DFT (PBEsol) run on BAlN2 (space group No. 31) finished: highest Gamma-point phonon wavenumber of the calculated cell = 993.3 1/cm
r2SCAN meta-GGA run on Hf3C2N (space group No. 139) finished: DOS within ~0.4 eV of EF = 0.183 states/eV per atom
PET-OMat-S (machine-learned potential) run on fcc elemental silver, (111) face, 9.6 Å film finished: γ_surf = 0.70 J/m² [expt.: Ag (Fm-3m): mean surface energy = 1.14 J/m² (crystal-vapour)]
MACE-MPA-0 (machine-learned potential) run on TiMoCu2 (space group Pmn21), (100) surface, 8.8 Å film finished: γ_surf = 1.70 J/m²
DFT (PBE) run on GaAl4P5 (space group Cm), In substituting for Al (site 1 of 4), 1 in 12 finished: cell length a = 6.777 Å, cell length b = 3.913 Å, c-axis length = 16.13 Å, mean distance between the dopant and its 4 nearest neighbours = 2.536 Å, relative variation of the volume per atom = 1.545 %
PET-OMat-S (machine-learned potential) run on CoAl3 (space group No. 221), (111) face, 8.7 Å film finished: γ_surf = 0.86 J/m²
DFT (PBE) run on TiSnS4 (space group No. 74), (110) face, 7.6 Å film finished: γ_surf = 0.25 J/m²
optB88-vdW run on Bi3Te2Se (space group P3m1), neutral Se-on-Bi antisite (site 6 of 6), 36-atom cell finished: calculated HOMO-LUMO energy gap ΔEHL = 0.000 eV
DFT-LDA run on zinc-blende ZnTe, (110) face, 10.6 Å film finished: conduction band minimum below the vacuum level = 3.61 eV [expt.: ZnTe (F-43m): electron affinity = 3.5 eV (300 K)]
PET-OMAD-S (machine-learned potential) run on Li3NbTeS3 (space group No. 160) finished: G_Hill = 5.29 GPa, E_VRH = 13.43 GPa, highest Gamma-point phonon wavenumber of the calculated cell = 471.5 1/cm, E_mix (ref. Li3NbS4 and Li3NbTe4, both P-43m) = -7.239 meV/atom, ν_VRH = 0.270, vL (polycrystal) = 2.611 km/s
DFT (PBE) run on HfTiO4 (hafnium titanate) (space group No. 11), (010) face, 7.3 Å film finished: ionization energy = 7.37 eV
DFT (PBEsol) run on Ag2CuAl (space group Cm) finished: DOS within ~0.2 eV of EF = 0.266 states/eV per atom, average electron speed at the Fermi level = 10.38 10⁵ m/s
DFT (PBEsol) run on LiInS2 (lithium indium sulfide) (space group No. 160), (11-20) face, 5.6 Å film finished: ionization energy = 5.88 eV
DFT (PBEsol) run on CoCuSi2 (space group Pmn21) finished: cell length a = 3.365 Å, cell length b = 5.151 Å, c-axis length = 5.601 Å, calculated density = 6.112 g/cm3, mean distance to the closest neighbouring atom = 2.271 Å, shortest nearest-neighbor distance = 2.260 Å
DFT (PBEsol) run on Zr2Si (dizirconium silicide) (space group No. 140) finished: cell volume per atom = 18.8 Å³ per atom [expt.: volume = 19.29 Å³/atom (diffraction)]
PET-OMAD-S (machine-learned potential) run on RhCuAl4 (space group No. 97) finished: bulk modulus B = 114 GPa
DFT (PBEsol) run on LaTeCl (space group No. 62), neutral V_Cl, 24-atom cell (remark: doubtful) finished: total magnetization of the cell = 0.135 Bohr magnetons, highest spin magnetic moment among all atomic sites = 0.010 Bohr magnetons
DFT-LDA run on WSeTe (space group P-3m1), sheet, 2 layers (remark: doubtful) finished: conduction band minimum below the vacuum level = 4.76 eV
DFT (PBEsol) run on Co3Pd (space group No. 44), (100) face, 5.1 Å film finished: E_vac − EF = 4.54 eV
DFT (PBE) run on CuRu3 (space group No. 221), (111) face, 6.5 Å film finished: calculated bandgap energy = 0.00 eV
DFT (PBEsol) run on RuIr (space group P-6m2), (11-20) surface, 5.4 Å film finished: E_vac − EF = 4.82 eV
LAK run on MgSnN2 (magnesium tin nitride) (space group No. 156), (11-20) face, 3.4 Å film (remark: doubtful: it includes the strain energy of another functional's geometry) finished: γ_surf = 1.30 J/m²
DFT-LDA run on Ni6MoSi6 (space group No. 191) (remark: doubtful) finished: DOS within ~0.4 eV of EF = 0.432 states/eV per atom
DFT (PBE) run on beta-Sn (space group I41/amd), (110) surface, 12.6 Å film finished: DOS within ~0.2 eV of EF = 0.645 states/eV per atom